Zr2LaKO6 in P4/mmm, no. 123; PBE; lowest q = 0 optical phonon frequency ν_opt (minus sign if imaginary): -86.61 1/cm
Au3K2 in Immm, no. 71, +2.4% isotropic strain within the (001) plane; PET-MAD-S 1.6 (machine-learned potential); average volume per atom: 28.1 Å³ per atom; vs experiment: unstrained Au3K2 (Immm): volume 27.04 Å³/atom (diffraction)